rock-salt HfN in Fm-3m, Cd substituting for Hf, 3.7% Cd by rev-vdW-DF2 -> density of electronic states g(E) within roughly 0.4 eV on either side of the Fermi level 0.266 states/eV per atom
trigonal GeS3Se3Sn2 in P3m1, no. 156, antimony incorporated on the selenium sublattice (Sb(Se)) (site 2 of 3), sublattice concentration 1/12 by HSE06+D3(BJ) -> calculated energy gap between occupied and unoccupied states 0.000 eV
cubic AlMgNiPt(110) surface in F-43m, no. 216, 4.3-Å-thick slab by r²SCAN+rVV10 (remark: doubtful) -> density of electronic states g(E) within roughly 0.2 eV on either side of the Fermi level 0.532 states/eV per atom
tetragonal CrNi4(100) surface in I4/m, no. 87, 8.3-Å-thick slab by r²SCAN (remark: doubtful) -> surface energy σ 3.16 J/m²
Hf6GaP2 in P-62m, (10-10) surface, 6.2 Å film by SOGGA -> E_vac − EF 3.81 eV
orthorhombic Ca2O4Sn in Pbam, no. 55, carbon incorporated on the oxygen sublattice (C(O)) (5-fold site), sublattice concentration 1/32 by GGA-PBEsol -> net spin magnetization integrated over the cell 2 Bohr magnetons, largest atomic spin magnetic moment 1.155 Bohr magnetons
MgIn5Se8 in I-4m2, neutral Se vacancy (next to 3 In and 1 Mg), 28-atom cell by r²SCAN -> mean outward displacement of first-shell atoms from the defect site -0.110 Å, largest displacement magnitude among host-lattice atoms 0.599 Å
In5P3S3 in Pmm2 by sX-LDA -> median energy of optical excitations 5.047 eV
cristobalite-like GeSe2 in I-42d, no. 122, rhodium incorporated on the germanium sublattice (Rh(Ge)), sublattice concentration 1/10 by GGA-PBEsol -> a 5.674 Å, lattice parameter c 9.698 Å, avg. dopant–NN distance (4 neighbors) 2.342 Å, relative change in volume per atom -2.809 %
rhombohedral CrKS2 in R3m, no. 160 by HSE -> calculated maximum gap around the Fermi energy 2.435 eV, calculated energy gap between occupied and unoccupied states 2.435 eV, largest atomic spin magnetic moment 3.098 Bohr magnetons; vs measured: CrKS2 (R-3m): ordered moment 3.04 μB (powder, for Cr, neutron diffraction)
orthorhombic GeHfSi2TiV in Pmmn, no. 59 by TM -> average volume per atom 15.0 Å3/atom
monoclinic Cu2LaS2Te2Y in Pc, no. 7 by HSE -> calculated energy band gap 1.13 eV